DFT results

crystal & symmetry & method & computed band gap [eV] & experiment \\
\hline
Sc₃Zr₅Co₄Si₈ & Pm & r²SCAN & 0.0 & - \\
BeCN₂ & R3̄c & r²SCAN & 2.2 & - \\
Zr₅Os₃C & P4/nmm & r²SCAN & 0.0 & - \\
orthorhombic LaYO3 & Pnma & HSE & 6.3 & - \\
Hg₂AuTe₂F & P2₁ & an optimally tuned hybrid with spin-orbit coupling & 2.1 & - \\
CaAgBr₃ & R3̄m & HSE & 3.1 & - \\
NaH2SO4(HSO4) & P1 & DD-r2SCANH & 11.1 & - \\
Li3Ni4Zn5Ga4 & P-43m & r²SCAN & 0.0 & - \\
I₅Br₂Cl & P1 & HSE & 2.0 & - \\
monoclinic LiBO₂ & - & HSE & 7.7 & optical gap 7.56 eV (vacuum-UV transmission cutoff) \\
CsLiCd₂Te₃ & P222₁ & HSE & 2.1 & - \\
RhF₇ & Imm2 & HSE & 1.6 & - \\